Computed values

Compound & Symmetry & Case & Functional & Theoretical largest spacing between adjacent energy levels near the Fermi level [eV] & Theoretical HOMO-LUMO energy gap ΔEHL [eV] & experiment \\
\hline
BaSe3 & Cmcm & S substituting for Se (4-fold site), 8.33% S & hybrid DFT (HSE06) & 1.237 & 1.237 & undoped BaSe3 (P-421m): band gap = 1.6 eV (powder, optical absorption edge) \\